DFT results

formula	symmetry	system	functional	remark	highest-frequency Γ mode without LO–TO splitting [1/cm]	lab value
cubic SrTiO3	Pm-3m	-1.6% biaxial strain in the (001) plane	DFT (PBE)	without LO-TO splitting	544	unstrained SrTiO3 (cubic perovskite, Pm-3m): highest zone-centre phonon = 546 cm⁻¹ (earlier experimental reports)